crystal & symmetry & system & theory & average volume per atom [A^3/atom] & experiment \\
\hline
silver aluminum sulfide (AgAlS2) & P3m1, trigonal & - & HSE & 18 & volume = 18.14 Å³/atom (diffraction) \\
Cd2 Pb2 S3 Te1 & Pm, monoclinic & +4.5% uniaxial strain parallel to [010] & vdW-DF3-opt1 & 30 & - \\